{"formula": "trigonal FeCoAl", "sg": "P3m1", "xc": "DFT-r2SCAN", "formation enthalpy [eV/atom]": -0.29}
{"formula": "WC-type tantalum nitride", "xc": "DFT-r2SCAN", "bulk modulus [GPa]": 361, "expt.": "bulk modulus 351 GPa (powder, in situ high-pressure X-ray diffraction)"}